La₂AgAuO₄ (P1̄, No. 2) (-1% axial strain in the [010] direction) was studied in DFT-HSE06, where its longest distance from O to its first shell of neighbours equals 2.447 Å and its mean transverse strain equals 0.311 %.

NiPd₂Fe (P4/mmm, No. 123) (-1% equibiaxial strain in (001)) was studied in DFT (LDA), where its density of states within about 0.2 eV of the Fermi level equals 0.894 states/eV per atom, its spin polarisation near the Fermi level equals -63.00 %, its largest spin moment on one atom equals 2.995 μB, its magnetocrystalline anisotropy (positive for an easy axis) equals -0.032 meV/atom, its magnetocrystalline anisotropy per volume (positive for an easy axis) equals -0.394 MJ/m³ and its orbital moment of the most magnetic element equals 0.097 μB.

Within DFT-r2SCAN, SnInO₄ (I4̄m2, No. 119) is found to have a lattice constant a of 4.063 Å, a lattice constant c of 10.46 Å, a density of 5.718 g/cm³, a mean distance to the nearest neighbour of 2.062 Å, a shortest distance from In to its first shell of neighbours of 2.110 Å and a longest distance from In to its first shell of neighbours of 2.252 Å.

Within MS-B86bl, Ir2B3 (P63/mmc) is found to have a volume of 10.1 Å³/atom.

Within EAM (force field), PtAg3 (Pm-3m) (at 4 GPa) is found to have a volume of 15.5 Å³/atom.

CH₃Br (Cmc2₁, No. 36) was studied in HSEsol, where its electron effective mass equals 0.73 m_e.

Within DFT-r2SCAN, Ti₃NbC₂N₂ (R3̄m, No. 166) (at the lattice parameters of Zr₃NbC₂N₂) is found to have a density of states within about 0.2 eV of the Fermi level of 0.480 states/eV per atom.

Within DFT-PBEsol, Ga₂B₅As₂Sb₅ (R3m, No. 160) is found to have a volume of 19.2 Å³/atom.

Within DFT-PBEsol, Mn₄CoNi₇Al₄ (P4̄3m, No. 215) is found to have a magnetic moment of 1.03 μB/atom.

Zr₂Sn₂S₇Se (Cm, No. 8) was studied in MACE-MPA-0 (machine-learned potential), where its lowest optical phonon at the zone centre (negative if imaginary) equals 48.22 cm⁻¹.

Within DFT-r2SCAN, ordered TaAs₀.₅P₀.₅ (Imm2, No. 44) (Imm2 ordered phase, 17% dissimilar pairs) is found to have a formation energy of -0.81 eV/atom.

Within DFT-r2SCAN, hexagonal LiO (P6₃/mmc, No. 194) (-3% equibiaxial strain in (101̄0)) is found to have a volume of 7.5 Å³/atom. In experiments on unstrained LiO (P63/mmc), the volume is 8.37 Å³/atom (diffraction).

Within HSE06+D3, GeH₃Cl (Cmc2₁, No. 36) is found to have an electron effective mass of 0.57 m_e.

Within rev-vdW-DF2, CrO₂ (R3m, No. 160) is found to have a volume of 9.6 Å³/atom. As measured, CrO2 (P42/mnm) has a volume of 9.50 Å³/atom (diffraction).

NpO2F2 (R-3m) (+2% uniaxial strain along [11-20]) was studied in rVV10 (remark: without LO-TO splitting), where its highest zone-center phonon equals 914 cm-1.

CaLa₂Zn₆ (P6/mmm, No. 191) was studied in WC, where its density of states within about 0.2 eV of the Fermi level equals 0.840 states/eV per atom.

InSb2Al2P5 (C2221) was studied in vdW-DF-C09, where its calculated band gap equals 0.00 eV.

MnFeSe₂ (P4̄m2, No. 115) (-1.5% axial strain in the [001] direction) was studied in r2SCAN+D3(BJ), where its magnetic moment equals 1.01 μB/atom.

Within DFT-HSE06, La2Pd4GeSb3 (P-4m2) (remark: doubtful: it includes the strain energy of another functional's geometry) is found to have a formation energy of -1.08 eV/atom.

Within DFT-HSE06, MgAl₂Se₄ (Ima2, No. 46) (atomic ordering with C2 symmetry) is found to have a volume of 25.1 Å³/atom.

Within DFT-HSE06, Cu₂CdSiSe₂Te₂ (Fmm2, No. 42) (-2.25% (100) biaxial strain, out-of-plane dimension fixed) is found to have a mean distance to the nearest neighbour of 2.422 Å, a shortest distance from Cu to its first shell of neighbours of 2.415 Å and a longest distance from Cu to its first shell of neighbours of 2.540 Å.

Ti₂NbWC₃ (Cm, No. 8) (-1.2% equibiaxial strain in (001)) was studied in DFT-r2SCAN, where its energy relative to the unstrained cell equals 4.987 meV/atom and its mean in-plane stress, positive in tension equals -5.756 GPa.

Within DFT-PBEsol, Hg₂Mg₃S₄Se (I4̄m2, No. 119) is found to have a bulk modulus of 56 GPa.

Within DFT-PBEsol, La₃NOS₂ (C2/m, No. 12) is found to have an electron effective mass of 0.97 m_e.

Within DFT-PBEsol, MgMnRu₄Ga₂ (P4/mmm, No. 123) (P4/mmm ordered phase, 67% dissimilar pairs) is found to have a volume of 13.4 Å³/atom.

Within DFT-PBEsol, quaternary Heusler MnRhCoSn is found to have an elastic Debye temperature of 376.5 K.

Within DFT-PBEsol, ErZrCo₂ (Amm2, No. 38) is found to have a mean distance to the nearest neighbour of 2.510 Å, a lattice constant a of 3.648 Å, a lattice constant b of 3.638 Å, a lattice constant c of 10.16 Å and a shortest distance from Co to another atom of 2.343 Å.

NiPtSi₄ (P2₁2₁2, No. 18) was studied in DFT-HSE06, where its density of states within about 0.4 eV of the Fermi level equals 0.254 states/eV per atom, its shear modulus (Hill average) equals 70.29 GPa, its Young's modulus (Hill average) equals 183.8 GPa, its Poisson's ratio (Hill average) equals 0.307, its longitudinal speed of sound in a polycrystal equals 6.044 km/s and its transverse speed of sound in a polycrystal equals 3.188 km/s.

IrPtAg3Al5 (P4mm) was studied in DFT-PBEsol, where its formation energy equals -0.40 eV/atom.

W₅Ir (Cmmm, No. 65) was studied in DFT-HSE06, where its calculated band gap equals 0.00 eV.

ilmenite-type ZnSnO3 (R-3) (+1% uniaxial strain along [0001], other dimensions held) was studied in PBE0@PBE, where its calculated smallest direct gap equals 4.100 eV. As measured, unstrained ZnSnO3 (R-3) has an optical gap of 3.7 eV (at an unstated temperature, by optical absorption).

Within DFT-PBEsol, Y₂MnNi₄As₃ (P4̄m2, No. 115) is found to have a bulk modulus of 137 GPa.